DFT results

| compound | symmetry | case | functional | remark | result | measured |
|---|---|---|---|---|---|---|
| tetragonal RuPd3Ge2Si2 | No. 99 | (001) in-plane biaxial strain of +0.75% | DFT (r2SCAN) | - | atomic volume 14.7 Å3/atom | - |
| NiZnCl6 | R-3 | - | DFT (r2SCAN) | - | mass density 3.455 g cm⁻³; average nearest-neighbor distance ⟨dNN⟩ 2.270 Å; cell parameter a 5.929 Å; unit-cell edge length c 15.95 Å; average Zn-site bond length (6 nearest neighbors) 2.455 Å | - |
| monoclinic LiAgSiSSe2 | No. 4 | - | DFT (r2SCAN) | - | formation energy per atom -0.72 eV/atom | - |
| tetragonal SrTe3 | No. 113 | - | hybrid DFT (HSE06) | - | calculated lowest direct band-gap energy E_dir 1.583 eV; Hill shear modulus 18.43 GPa; aggregate Young's modulus Y (VRH) 45.93 GPa; C11 49.52 GPa; C12 30.05 GPa; C13 13.21 GPa | - |
| tetragonal ZrPtGe2 | No. 129 | at 4 GPa | DFT (r2SCAN) | - | relative volume change -2.723 % | - |
| rhombohedral Ca2Co3Au | No. 166 | - | hybrid DFT (HSE06) | doubtful | lowest optical phonon frequency at Γ (imaginary shown as negative) 97.98 cm-1 | - |
| monoclinic C10H10F6IN2P | No. 12 | - | HSE06+D3 | - | atomic volume 12.2 Å3/atom | volume = 12.43 Å³/atom (170 K, diffraction) |
| cubic MnNbCo4 | No. 216 | - | DFT (LDA) | - | net spin moment 1.19 Bohr magnetons per atom | - |
| trigonal CaSnTeO6 | No. 149 | [1-100] axis strained by +3%, remaining dimensions unchanged | DFT (r2SCAN) | - | harmonic mean of the directional hole effective masses 3.539 m0; strain energy per atom 8.645 meV per atom; applied uniaxial stress (σ > 0 for tension) 7.185 GPa | - |
| orthorhombic ordered Ta3Te1.5S0.5 | No. 38 | at 6 GPa | r2SCAN+D3(BJ) | - | largest Ta–ligand distance in the first coordination shell 3.382 Å; relative volume change -7.551 % | - |
| trigonal RhCu5 | No. 164 | - | PBEsol+DMFT | - | calculated bandgap energy 0.00 eV | - |
| Co5GaC2 | Immm | +1% biaxial strain in the (001) plane | DFT (r2SCAN) | doubtful: it relaxed to a cell whose proportions differ from the given one's by over 8% | electronic density of states near the Fermi level (within about 0.4 eV) 0.624 states/eV per atom; maximum local spin moment 1.753 Bohr magnetons; strain energy per atom 1.459 meV per atom; average in-plane normal stress (+ tensile, − compressive) 2.642 GPa | - |
| monoclinic S | No. 14 | (100) in-plane biaxial strain of -1.2% | rev-vdW-DF2 | - | calculated bandgap energy 2.08 eV | unstrained S (Fddd): band gap = 2.6 eV (300 K) |
| orthorhombic Al2InAs3 | No. 36 | +1.5% uniaxial deformation along [001] | sX-LDA | - | calculated lowest direct band-gap energy E_dir 1.476 eV | - |
| trigonal ordered MoS0.5Se1.5 | No. 156 | (0001) in-plane biaxial strain of -1.5% | GFN1-xTB (tight binding) | doubtful: it relaxed to a cell whose proportions differ from the given one's by over 8% | calculated bandgap energy 1.00 eV | - |
| tetragonal Ni3P | - | +1.2% uniaxial deformation along [001] | DFT (r2SCAN) | - | atomic volume 10.7 Å3/atom | unstrained Ni3P (I-4): volume = 10.98 Å³/atom (diffraction) |
| tetragonal Mn3FePt4 | No. 123 | - | DFT (r2SCAN) | not the ground state | formation energy per atom -0.58 eV/atom | - |
| rhombohedral AuVF6 | No. 148 | - | DFT-PBEsol | - | atomic volume 14.0 Å3/atom | - |
| orthorhombic Pd5Bi | No. 67 | - | DFT (r2SCAN) | - | θD^el 223.8 K | - |
| hexagonal SrBr2 | No. 194 | - | DFT (r2SCAN) | - | atomic volume 30.2 Å3/atom | SrBr2 (P4/n): volume = 32.08 Å³/atom (diffraction) |
| monoclinic B5NPSb3 | No. 8 | - | SevenNet-l3i5 (machine-learned potential) | - | atomic volume 14.9 Å3/atom | - |
| monoclinic C16H12Se2 | No. 4 | - | r2SCAN+D3(BJ)-ATM | - | atomic volume 10.9 Å3/atom | - |
| tetragonal MnCu3Zn4 | No. 123 | - | MACE-MPA-0 (machine-learned potential) | - | lowest optical phonon frequency at Γ (imaginary shown as negative) 70.88 cm-1 | - |
| triclinic C11H12FAtN4O3 | No. 1 | - | HSE06+D3 | - | calculated bandgap energy 3.89 eV | - |
| orthorhombic AgAlS2 | No. 33 | +1.5% uniaxial deformation along [001] | DFT-PBEsol | - | strain energy per atom 1.300 meV per atom; applied uniaxial stress (σ > 0 for tension) 1.341 GPa | - |
| Mg2Sn2PAs3 | Pm | - | MACE-MPA-0 (machine-learned potential) | - | atomic volume 27.7 Å3/atom | - |
| tetragonal HfCuSiAs | No. 129 | applied [001]–[100] shear of +2.25% | rMGGAC | doubtful: the run may have ended in a false, metastable or unconverged electronic or spin state | electronic density of states near the Fermi level (within about 0.2 eV) 0.154 states/eV per atom | - |
| rhombohedral CsIrF6 | No. 166 | - | WC | doubtful: the average over energy may be far from the value at the Fermi level itself, and can even change the other way | electronic density of states near the Fermi level (within about 0.2 eV) 0.973 states/eV per atom | - |
| Sn2S3Te | P3m1 | - | r2SCAN+D3(BJ) | - | mass density 5.058 g cm⁻³; average nearest-neighbor distance ⟨dNN⟩ 2.647 Å; cell parameter a 3.761 Å; unit-cell edge length c 12.36 Å; average Sn-site bond length (6 nearest neighbors) 2.671 Å | - |
| Cs3Na3Bi2 | P3m1 | - | PET-OMAD-S (machine-learned potential) | - | atomic volume 43.6 Å3/atom | - |
| triclinic SrSbS4 | No. 2 | - | DFT (r2SCAN) | - | me* 0.46 m0 | - |
| trigonal Hf4TiSSe9 | No. 156 | - | HSE06+D3(BJ) | doubtful | me* 0.82 m0 | - |